Calculated properties

With MACE-MPA-0 (machine-learned potential), we obtain for Mg5Zr3 (space group I4/mmm, #139) a formation energy of 0.1 eV per atom. With GGA-PBEsol, we obtain for Cu2LuO2ScSe2 (space group P4mm, #99) (-4.5% uniaxial strain along [110], other dimensions held) a hole mass (harmonic mean over directions) of 0.473 m_e, a median energy of the optical transitions of 4.905 eV, an energy relative to the unstrained cell of 20.42 meV/atom and a uniaxial stress, positive in tension of -10.15 GPa. Calculations on Al8As4GaInSb6 (space group Pm, #6) with GGA-PBEsol yield a computed band gap of 0.0 eV. Calculations on InZr3C2 (space group P63/mmc) with PET-OMat-S (machine-learned potential) yield a bulk modulus of 128 GPa. Calculations on Cu8InSn2 (space group C2/m, #12) with r²SCAN yield a volume of 14 Å³ per atom. Calculations on Co2ILiO6 (space group R3, #146) with HSE yield a volume of 10 Å³ per atom. Calculations on Ba3HfO9Ti2 (space group Amm2, #38) (-2.25% biaxial strain in the (010) plane) with HSE yield a computed smallest direct gap of 4.129 eV. With r²SCAN+rVV10, we obtain for Pb2Po2S3Sc2 (space group P-3m1, #164) a formation energy of -1.1 eV per atom. Calculations on Ni7Sb (space group Fm-3m, #225) with r²SCAN yield a magnetic moment of 0.4 μB per atom. With PET-OMat-S (machine-learned potential), we obtain for Sc2HfZrRh12 (space group I4/mmm) a formation energy of -0.7 eV per atom. With r²SCAN+D3(BJ), we obtain for CO2 (space group Pbcn, #60) a volume of 14 Å³ per atom. In the lab, CO2 (Pa-3) shows a volume of 14.82 Å³/atom (150 K, diffraction). With SevenNet-0 (machine-learned potential), we obtain for AlBiCo2Ta2 (space group I-42d, #122) a formation energy of -0.1 eV per atom. Calculations on Ag9Li (space group Pmmm, #47) with PET-MAD-S 1.6 (machine-learned potential) yield a volume of 17 Å³ per atom. Calculations on chalcopyrite GaLiTe2 with GLLB-SC yield an electron effective mass of 0.51 electron masses. Calculations on HgZnS2 (space group R3m) with AM05 yield a hole mass (harmonic mean over directions) of 0.204 m_e. Calculations on Cu5Ge (space group C2/m, #12) (-3.6% biaxial strain in the (100) plane) with r²SCAN yield a density of states within about 0.2 eV of the Fermi level of 0.281 states/eV per atom and a mean in-plane stress, positive in tension of -9.382 GPa. Calculations on La4O7Pd (space group C2/m, #12) with r²SCAN0 yield a computed smallest direct gap of 3.545 eV. With r²SCAN, we obtain for O2PdRh (space group R-3m, #166) (-2.4% uniaxial strain along [0001]) a volume of 12 Å³ per atom. Calculations on Mg2O7Ta2 (space group Fd-3m, #227) with SCAN yield an electron effective mass of 0.52 electron masses. Calculations on Hg5Se3Te3Zn (space group P3m1, #156) with Stillinger-Weber (force field) yield a shear modulus (Hill average) of 17.40 GPa, a Young's modulus (Hill average) of 46.62 GPa, an elastic constant C11 of 71.84 GPa, an elastic constant C12 of 37.69 GPa, an elastic constant C13 of 34.88 GPa and an elastic constant C33 of 78.48 GPa. Calculations on OSmSn (space group P4/nmm, #129) (on the lattice of LuSnO) with HSE12s yield a magnetic moment of 1.7 μB per atom. With AM05, we obtain for CrMnO8Sb2 (space group Cmmm, #65) (+0.75% shear strain between [010] and [100]) a density of states within about 0.4 eV of the Fermi level of 0.229 states/eV per atom, a spin polarisation near the Fermi level of 64.63 % and a largest spin moment on one atom of 3.492 μB. Calculations on Ti2MnFe (space group Fm-3m) with PBEsol+DMFT yield a largest lasting moment of a d shell in the paramagnet of 0.341 μB, a largest instantaneous moment of a d shell of 1.876 μB and a mass enhancement of the quasiparticles of 1.361. Calculations on ε-O (space group C2/m, #12) (at 6 GPa) with rev-vdW-DF2 yield an electron effective mass of 1.16 electron masses.